Fe3CoPdNi (Amm2), (010) surface, 7.1 Å film by GGA-PBEsol => calculated band gap 0.0 eV
Al5As3InP3 (#8), (010) facet, 6.0 Å thick film by LDA => calculated band gap 0.4 eV
AlGa2N3 (#42), two-dimensional structure, 1L by PBEsol0 => calculated band gap 4.6 eV; vs observed: AlGa2N3 (alloy, P63mc): band gap 4.09 eV (film, photoluminescence peak)
PdZnZr2, (110)-oriented film, ca. 10 Å thick by GGA-PBE => calculated band gap 0.0 eV
Co2GeSi (#4), (100) facet, 17.9 Å thick film by GGA-PBEsol => calculated band gap 0.0 eV
ITl (#63), two-dimensional structure, 2L by HSE06@PBE => calculated band gap 2.9 eV; vs observed: bulk ITl (Cmcm): band gap 2.8 eV
B1 ClNa, (110) facet, 4.0 Å thick film by PBE+D3 => calculated band gap 4.5 eV; vs observed: bulk ClNa (Fm-3m): optical gap 7.9 eV (lowest absorption peak)
Al2NP (#156), (11-20) facet, 10.5 Å thick film by GGA-PBEsol => calculated band gap 0.9 eV